1. cubic BAs [F-43m]: rVV10 shear modulus (Hill average) 123.4 GPa, Young's modulus (Hill average) 279.9 GPa, Poisson's ratio (Hill average) 0.134 [lab value: shear modulus 128 GPa (zinc blende, single crystal, from measured elastic constants), Young's modulus 388 GPa (cubic, single crystal), Poisson's ratio 0.22 (cubic)]
2. monoclinic SnPtS$_4$ [P2/m]: PET-OMat-S+D3(BJ) (machine-learned potential) shear modulus (Hill average) 31.26 GPa, Young's modulus (Hill average) 77.02 GPa, Poisson's ratio (Hill average) 0.232
3. B2 FeRh [Pm$\bar{3}$m]: MACE-MPA-0 (machine-learned potential) shear modulus (Hill average) 59.65 GPa, Young's modulus (Hill average) 162.6 GPa, elastic constant C11 229.5 GPa, elastic constant C12 182.4 GPa, elastic constant C44 109.1 GPa [lab value: Young's modulus 170 GPa (measured Young's modulus)]
4. trigonal ordered MoS$_{0.25}$SeTe$_{0.75}$ [P3m1]: PBE+D3(BJ) shear modulus (Hill average) 40.25 GPa, Young's modulus (Hill average) 96.46 GPa, elastic constant C11 169.8 GPa, elastic constant C12 36.20 GPa, elastic constant C13 14.13 GPa, elastic constant C33 66.60 GPa
5. HgMg3S4 [P3m1]: SevenNet-0 (machine-learned potential) shear modulus (Hill average) 18.27 GPa, Young's modulus (Hill average) 48.93 GPa, elastic constant C11 77.69 GPa, elastic constant C12 42.08 GPa, elastic constant C13 35.55 GPa, elastic constant C33 75.22 GPa
6. trigonal VMo$_2$CrN$_4$ [P$\bar{3}$m1]: MACE-MPA-0 (machine-learned potential) shear modulus (Hill average) 180.5 GPa, Young's modulus (Hill average) 469.8 GPa, elastic constant C11 593.2 GPa, elastic constant C12 259.1 GPa, elastic constant C13 280.0 GPa, elastic constant C33 752.3 GPa
7. beta-Sn$_3$N$_4$ [P6$_3$/m]: MACE-MPA-0+D3(BJ) (machine-learned potential) shear modulus (Hill average) 36.16 GPa, Young's modulus (Hill average) 99.85 GPa, elastic constant C11 189.2 GPa, elastic constant C12 113.8 GPa, elastic constant C13 103.9 GPa, elastic constant C33 237.9 GPa [lab value: Sn3N4 (γ, spinel, Fd-3m): shear modulus 64 GPa (nanoindentation)]
8. WC-type HfS: PET-MAD-S 1.6 (machine-learned potential) shear modulus (Hill average) 105.6 GPa, Young's modulus (Hill average) 255.7 GPa, elastic constant C11 246.2 GPa, elastic constant C12 76.26 GPa, elastic constant C13 96.03 GPa, elastic constant C33 310.0 GPa
9. tetragonal ordered CdS$_{0.5}$Se$_{0.5}$ [P4/mmm]: GGA-PBE shear modulus (Hill average) 30.57 GPa, Young's modulus (Hill average) 79.40 GPa, Poisson's ratio (Hill average) 0.299, longitudinal speed of sound in a polycrystal 4.129 km/s, transverse speed of sound in a polycrystal 2.212 km/s, elastic Debye temperature 261.2 K
10. tetragonal Ta$_2$VC$_3$ [I4/mmm]: PET-OMat-S (machine-learned potential) shear modulus (Hill average) 186.5 GPa, Young's modulus (Hill average) 464.4 GPa, elastic constant C11 563.2 GPa, elastic constant C12 223.0 GPa, elastic constant C13 152.4 GPa, elastic constant C33 554.4 GPa
11. rhombohedral AgVS$_3$ [R3c]: GGA-PBEsol (remark: doubtful) shear modulus (Hill average) 21.28 GPa, Young's modulus (Hill average) 58.40 GPa, elastic constant C11 139.4 GPa, elastic constant C12 72.78 GPa, elastic constant C13 58.04 GPa, elastic constant C33 75.26 GPa
12. Ga4P2AsSb [Cm]: r²SCAN shear modulus (Hill average) 47.38 GPa, Young's modulus (Hill average) 116.7 GPa, Poisson's ratio (Hill average) 0.231, Vickers hardness (empirical estimate) 7.155 GPa, longitudinal speed of sound in a polycrystal 5.270 km/s
13. rhombohedral Cd$_7$SeTe$_6$ [R$\bar{3}$m]: PET-OMAD-S (machine-learned potential) shear modulus (Hill average) 21.82 GPa, Young's modulus (Hill average) 57.68 GPa, elastic constant C11 81.66 GPa, elastic constant C12 37.63 GPa, elastic constant C13 43.74 GPa, elastic constant C33 72.66 GPa
14. cubic Ti$_3$InN$_4$ [Pm$\bar{3}$m]: PET-MAD-S 1.6 (machine-learned potential) shear modulus (Hill average) 142.2 GPa, Young's modulus (Hill average) 360.4 GPa, elastic constant C11 455.6 GPa, elastic constant C12 159.1 GPa, elastic constant C44 138.4 GPa
15. trigonal Ga$_3$PAsSb [P3m1]: GGA-PBEsol shear modulus (Hill average) 38.62 GPa, Young's modulus (Hill average) 96.79 GPa, elastic constant C11 120.8 GPa, elastic constant C12 40.42 GPa, elastic constant C13 32.16 GPa, elastic constant C33 137.5 GPa
16. tetragonal RbAgS [P4/nmm]: PET-MAD-S 1.6 (machine-learned potential) shear modulus (Hill average) 14.00 GPa, Young's modulus (Hill average) 36.19 GPa, elastic constant C11 51.18 GPa, elastic constant C12 15.41 GPa, elastic constant C13 21.43 GPa, elastic constant C33 42.51 GPa
17. ε-InSe: PET-OMat-S+D3(BJ) (machine-learned potential) shear modulus (Hill average) 14.98 GPa, Young's modulus (Hill average) 38.38 GPa, energy relative to the P63/mmc structure -0.03 meV/atom, Poisson's ratio (Hill average) 0.281
18. monoclinic CeBrCl$_2$ [Pm]: PET-OMat-S (machine-learned potential) shear modulus (Hill average) 14.54 GPa, Young's modulus (Hill average) 37.18 GPa, Poisson's ratio (Hill average) 0.279, longitudinal speed of sound in a polycrystal 3.335 km/s, transverse speed of sound in a polycrystal 1.847 km/s, elastic Debye temperature 200.9 K
19. rhombohedral ordered Cd$_{0.5}$Hg$_{0.5}$S$_{0.5}$Te$_{0.5}$ [R3m]: PET-OMAD-S (machine-learned potential) shear modulus (Hill average) 12.69 GPa, Young's modulus (Hill average) 34.86 GPa, elastic constant C11 67.60 GPa, elastic constant C12 34.99 GPa, elastic constant C13 31.81 GPa, elastic constant C33 81.25 GPa
20. tetragonal Cd$_3$Ag$_2$Cu$_7$ [P$\bar{4}$m2]: PET-OMat-S (machine-learned potential) shear modulus (Hill average) 29.13 GPa, Young's modulus (Hill average) 79.73 GPa, elastic constant C11 118.2 GPa, elastic constant C12 96.50 GPa, elastic constant C13 89.14 GPa, elastic constant C33 124.6 GPa
21. monoclinic ordered InP$_{0.2}$As$_{0.8}$ [Cm]: PET-OMat-S+D3(BJ) (machine-learned potential) shear modulus (Hill average) 26.29 GPa, Young's modulus (Hill average) 68.13 GPa, Poisson's ratio (Hill average) 0.296, Vickers hardness (empirical estimate) 3.970 GPa, longitudinal speed of sound in a polycrystal 4.106 km/s, transverse speed of sound in a polycrystal 2.212 km/s
22. B20 OsSi: CHGNet 0.3.0 (machine-learned potential) shear modulus (Hill average) 22.85 GPa, Young's modulus (Hill average) 65.91 GPa, elastic constant C11 212.5 GPa, elastic constant C12 178.1 GPa, elastic constant C44 27.63 GPa, Poisson's ratio (Hill average) 0.442
23. orthorhombic ordered W$_{0.5}$Mo$_{0.5}$ [Cmmm]: EAM (force field) shear modulus (Hill average) 140.0 GPa, Young's modulus (Hill average) 362.2 GPa, energy relative to the CsCl type structure -11.30 meV/atom, Poisson's ratio (Hill average) 0.293, longitudinal speed of sound in a polycrystal 5.715 km/s, transverse speed of sound in a polycrystal 3.091 km/s
24. trigonal Hg$_6$Se$_5$Te [P3m1], using the Cd$_6$Se$_5$Te cell parameters: GGA-PBE shear modulus (Hill average) 12.18 GPa, Young's modulus (Hill average) 33.61 GPa, elastic constant C11 63.65 GPa, elastic constant C12 41.96 GPa, elastic constant C13 33.19 GPa, elastic constant C33 75.11 GPa
25. tetragonal Sr$_2$VNbO$_6$ [P4/mmm]: PET-OMat-S (machine-learned potential) shear modulus (Hill average) 76.69 GPa, Young's modulus (Hill average) 196.8 GPa, elastic constant C11 257.4 GPa, elastic constant C12 108.2 GPa, elastic constant C13 78.72 GPa, elastic constant C33 313.9 GPa
26. rhombohedral PbHgSeTe [R3m]: SevenNet-0 (machine-learned potential) shear modulus (Hill average) 4.84 GPa, Young's modulus (Hill average) 13.76 GPa, elastic constant C11 36.98 GPa, elastic constant C12 25.86 GPa, elastic constant C13 24.88 GPa, elastic constant C33 43.87 GPa
27. InAl3O6 [R3]: SevenNet-0 (machine-learned potential) shear modulus (Hill average) 96.47 GPa, Young's modulus (Hill average) 248.3 GPa, elastic constant C11 362.8 GPa, elastic constant C12 152.4 GPa, elastic constant C13 104.9 GPa, elastic constant C33 313.3 GPa
28. orthorhombic InGaAlP$_3$ [Imm2]: GFN1-xTB (tight binding) shear modulus (Hill average) 33.39 GPa, Young's modulus (Hill average) 86.73 GPa, Poisson's ratio (Hill average) 0.299, Vickers hardness (empirical estimate) 5.041 GPa, longitudinal speed of sound in a polycrystal 5.654 km/s, transverse speed of sound in a polycrystal 3.028 km/s
29. α-cristobalite SiO$_2$: MACE-MPA-0 (machine-learned potential) shear modulus (Hill average) 40.27 GPa, Young's modulus (Hill average) 68.05 GPa, energy relative to the P3221 structure -8.87 meV/atom, Poisson's ratio (Hill average) -0.155, longitudinal speed of sound in a polycrystal 5.754 km/s, transverse speed of sound in a polycrystal 4.333 km/s [lab value: shear modulus 39.1 GPa (single crystal, Brillouin scattering), Young's modulus 65 GPa (low cristobalite, 296 K), Poisson's ratio -0.166 (low cristobalite); SiO2 (P3121): transverse speed of sound 4.09 km/s (295 K, Voigt-Reuss-Hill average of measured elastic constants); SiO2 (amorphous, fused quartz): longitudinal speed of sound 5968 m/s]
30. tetragonal ordered InSb$_{0.25}$As$_{0.5}$P$_{0.25}$ [P$\bar{4}$2m]: PET-OMat-S (machine-learned potential) shear modulus (Hill average) 24.32 GPa, Young's modulus (Hill average) 62.05 GPa, elastic constant C11 67.57 GPa, elastic constant C12 35.41 GPa, elastic constant C13 35.43 GPa, elastic constant C33 67.44 GPa
31. orthorhombic WZrSi$_2$ [Pmc2$_1$]: MACE-MPA-0 (machine-learned potential) shear modulus (Hill average) 56.79 GPa, Young's modulus (Hill average) 151.8 GPa, Poisson's ratio (Hill average) 0.337, longitudinal speed of sound in a polycrystal 5.147 km/s, transverse speed of sound in a polycrystal 2.554 km/s, elastic Debye temperature 340.1 K
32. hexagonal ordered Hg$_{0.5}$Zn$_{0.5}$S [P6$_3$mc]: vdW-DF2 shear modulus (Hill average) 17.26 GPa, Young's modulus (Hill average) 46.28 GPa, elastic constant C11 68.85 GPa, elastic constant C12 38.87 GPa, elastic constant C13 32.66 GPa, elastic constant C33 92.32 GPa